Calculated properties

[r2SCAN+SOC] orthorhombic YSbTe (Pnma, orthorhombic): r2SCAN+SOC band gap = 0.28 eV
[r2SCAN+SOC] monoclinic SrZnF4 (P21/c, monoclinic): r2SCAN+SOC band gap = 5.40 eV
[r2SCAN+SOC] monoclinic Ag3NbBr2Cl6 (C2/m, monoclinic): r2SCAN+SOC band gap = 0.92 eV
[r2SCAN+SOC] monoclinic C5H3NOS (P21/c, monoclinic): r2SCAN+SOC band gap = 2.80 eV
[r2SCAN+SOC] rhombohedral YScSe3 (R3, rhombohedral): r2SCAN+SOC band gap = 1.55 eV
[r2SCAN+SOC] monoclinic C20H12N6O2 (P21/c, monoclinic): r2SCAN+SOC band gap = 2.47 eV
[r2SCAN+SOC] ZnAlSbTe (R3m): r2SCAN+SOC band gap = 1.44 eV
[r2SCAN+SOC] CsZn2ScBr8 (R-3): r2SCAN+SOC band gap = 2.52 eV
[r2SCAN+SOC] orthorhombic BaSr2MgSe4 (Cmcm, orthorhombic): r2SCAN+SOC band gap = 2.34 eV
[r2SCAN+SOC] orthorhombic AgZn2Cl5 (Cmcm, orthorhombic): r2SCAN+SOC band gap = 3.50 eV
[r2SCAN+SOC] olivine-type Mg2GeS4: r2SCAN+SOC band gap = 2.78 eV
[r2SCAN+SOC] La2HfSe5 (Pnma): r2SCAN+SOC band gap = 1.01 eV
[r2SCAN+SOC] Na5OsO4N (Cmcm): r2SCAN+SOC band gap = 1.24 eV
[r2SCAN+SOC] orthorhombic KSeF5 (Pnma, orthorhombic): r2SCAN+SOC band gap = 5.14 eV
[r2SCAN+SOC] Ag2ZrF6 (P21/c): r2SCAN+SOC band gap = 2.87 eV
[r2SCAN+SOC] Na2AgPaBr8 (P2/m): r2SCAN+SOC band gap = 0.66 eV
[r2SCAN+SOC] monoclinic C12H12N6O8 (P21/c, monoclinic): r2SCAN+SOC band gap = 2.70 eV
[r2SCAN+SOC] orthorhombic Rb2ZnO2 (Ibam, orthorhombic): r2SCAN+SOC band gap = 2.61 eV
[r2SCAN+SOC] triclinic K4InO3 (P-1, triclinic): r2SCAN+SOC band gap = 2.05 eV
[r2SCAN+SOC] BiTaF8 (P21/m): r2SCAN+SOC band gap = 4.78 eV
[r2SCAN+SOC] hexagonal LaSeF (lanthanum fluoroselenide) (P-6m2, hexagonal): r2SCAN+SOC band gap = 1.59 eV; vs observed: LaSeF (P4/nmm): band gap = 2.3 eV (powder, diffuse reflectance)
[r2SCAN+SOC] tetragonal Ga2SeO6 (P42/mnm, tetragonal): r2SCAN+SOC band gap = 1.08 eV
[r2SCAN+SOC] triclinic SrB2O(OH)6·2H2O (P-1, triclinic): r2SCAN+SOC band gap = 5.83 eV
[r2SCAN+SOC] La3ScS6 (Pnnm): r2SCAN+SOC band gap = 0.88 eV
[r2SCAN+SOC] orthorhombic SrLaGa3O7 (Cmm2, orthorhombic): r2SCAN+SOC band gap = 3.98 eV
[r2SCAN+SOC] C8H24Cl4N2Pb (Cmc21): r2SCAN+SOC band gap = 2.61 eV
[r2SCAN+SOC] monoclinic C8H6Cl3NO (Pc, monoclinic): r2SCAN+SOC band gap = 3.53 eV
[r2SCAN+SOC] rhombohedral NaLi2TlF6 (R3, rhombohedral): r2SCAN+SOC band gap = 3.76 eV
[r2SCAN+SOC] C14H13AgF6N5P (P-1): r2SCAN+SOC band gap = 2.07 eV
[r2SCAN+SOC] tetragonal La5InTe8 (I-4, tetragonal): r2SCAN+SOC band gap = 0.88 eV
[r2SCAN+SOC] triclinic C11H12N2O3S (P-1, triclinic): r2SCAN+SOC band gap = 3.08 eV
[r2SCAN+SOC] orthorhombic K2Pd3Te4 (Fmmm, orthorhombic): r2SCAN+SOC band gap = 0.25 eV